Simulation summary

With MS2, we obtain for trigonal LiNbO<sub>3</sub> a volume per atom of 11 Å³ per atom. Experimentally, it has a volume of 10.61 Å³/atom (293 K, diffraction).